| formula | space group | system | functional | remark | result | observed |
|---|---|---|---|---|---|---|
| monoclinic Ag2Te2Se | C2/m, No. 12 | - | r2SCAN | - | lowest optical phonon at the zone centre (negative if imaginary) 42.58 cm⁻¹ | - |
| rhombohedral La3Zn3SiGe2 | R32, No. 155 | - | PBEsol | - | longitudinal speed of sound in a polycrystal 4.933 km/s; transverse speed of sound in a polycrystal 3.021 km/s; elastic Debye temperature 353.4 K | - |
| tetragonal LiYTe2 | I4_1/amd, No. 141 | - | HSE06 | - | formation energy -1.50 eV/atom | - |
| HfNb2Te6 | P-31m | - | SCAN | doubtful: it includes the strain energy of another functional's geometry | formation energy -0.55 eV/atom | - |
| tetragonal RhCu2Ga | P4/mmm, No. 123 | uniaxially strained by +2% along [110] | r2SCAN | - | lattice constant a 3.630 Å; lattice constant c 3.873 Å; density 9.754 g/cm³; mean distance to the nearest neighbour 2.539 Å; shortest distance from Cu to its first shell of neighbours 2.539 Å; longest distance from Cu to its first shell of neighbours 2.654 Å | - |
| orthorhombic AgSnSb2 | Cmmm, No. 65 | - | LDA | without LO-TO splitting | highest zone-center phonon 159 cm-1 | - |
| orthorhombic gallia | Pbcn, No. 60 | ε = +2% along [001], all other strain components zero | DD-r²SCANH | - | calculated band gap 5.20 eV | unstrained Ga2O3 (monoclinic, C2/m): band gap = 4.9 eV |
| hexagonal iron monosulfide | P6_3/mmc, No. 194 | - | PBEsol | - | volume 11.7 Å³/atom | FeS (P-62c): volume = 15.10 Å³/atom (diffraction) |
| cubic nickel mononitride | F-43m, No. 216 | - | PBEsol | - | calculated band gap 0.00 eV | - |
| trigonal MgCd7SSe7 | P3m1, No. 156 | - | r²SCAN+SOC | - | calculated smallest direct gap 1.123 eV | - |
| orthorhombic bismuth oxysulphide | Pnnm, No. 58 | - | r2SCAN | - | volume 18.1 Å³/atom | - |
| monoclinic Ca2Au2Ag2Si3Ge | C2, No. 5 | - | PBEsol | - | volume 18.8 Å³/atom | - |
| hexagonal HfZrCS | P6_3mc, No. 186 | - | HSE06 | doubtful: it includes the strain energy of another functional's geometry | formation energy -1.51 eV/atom | - |
| monoclinic ScIn2Te2S2 | Cm, No. 8 | - | r²SCAN+SOC | - | volume 27.1 Å³/atom | - |
| orthorhombic GaAlNP | Pmc2_1, No. 26 | 9 GPa | HSE06 | - | calculated smallest direct gap 1.323 eV | - |
| tetragonal Sr2MnSnO6 | I4/m, No. 87 | - | PET-OMat-S (machine-learned potential) | without LO-TO splitting | highest zone-center phonon 701 cm-1 | - |
| RhZn2Al6 | P-62m | - | HISS | - | calculated band gap 0.00 eV | - |
| rhombohedral Sr2SSe | R3m, No. 160 | - | WC | - | calculated smallest direct gap 2.660 eV | - |
| tetragonal TiVRu2Si4 | P4/mmm, No. 123 | constrained to the TiVNi2Si4 lattice | optB86b-vdW | - | magnetic moment 0.08 μB/atom | - |
| monoclinic chromium gallium carbide | C2/m, No. 12 | - | LDA | - | density of states within about 0.2 eV of the Fermi level 0.960 states/eV per atom; mean Fermi velocity 2.044 10⁵ m/s; spin polarisation near the Fermi level -4.12 %; largest spin moment on one atom 0.809 μB | - |
| Sc2PSe | P4/mmm | - | MACE-MPA-0 (machine-learned potential) | - | lowest optical phonon at the zone centre (negative if imaginary) 103.5 cm⁻¹ | - |
| tetragonal La2PtCuC | P4/mmm, No. 123 | - | PBEsol | - | resistivity times mean free path, ρλ (in the basal plane) 14.42 10⁻¹⁶ Ω m²; resistivity times mean free path, ρλ (along c) 7.557 10⁻¹⁶ Ω m²; Poisson's ratio (Hill average) 0.331; longitudinal speed of sound in a polycrystal 4.150 km/s; transverse speed of sound in a polycrystal 2.087 km/s; elastic Debye temperature 250.9 K | - |
| rhombohedral Sc4Au3In | R-3m, No. 166 | +1% (10-10) biaxial strain | r2SCAN | - | lattice constant a 4.818 Å; lattice constant c 23.99 Å; density 9.059 g/cm³; mean distance to the nearest neighbour 2.886 Å; shortest distance from Sc to its first shell of neighbours 2.849 Å; longest distance from Sc to its first shell of neighbours 3.641 Å | - |
| rhombohedral In2Al3N5 | R-3m, No. 166 | - | PET-OMAD-S (machine-learned potential) | - | mean lattice thermal conductivity at 300 K 10.00 W/(m K); lattice thermal conductivity across the c axis at 300 K 11.38 W/(m K); lattice thermal conductivity along the c axis at 300 K 7.248 W/(m K); mean lattice thermal conductivity at 300 K with a single isotope of each element 10.01 W/(m K) | - |